Simulation summary

crystal  symmetry  experimental value  theory  remark  result
BaTcO3  #221  -  r2SCAN  -  bulk modulus 179 GPa
α-quartz GeO2  -  volume 13.54 Å³/atom (298 K, diffraction)  r2SCAN  -  volume 13.6 Å³/atom
Sc10Mg2Co7B16  P6/mmm  -  r2SCAN  the magnetic order is undecided  largest atomic moment 1.62 μB; magnetisation 0.27 T; size of the spin polarisation at Fermi level 3 %; lead of parallel spins over the best other order 2 meV per magnetic atom
Ba2ReO3N  #107  -  r2SCAN  -  largest atomic moment 0.63 μB; magnetisation 0.00 T; size of the spin polarisation at Fermi level 0.00 %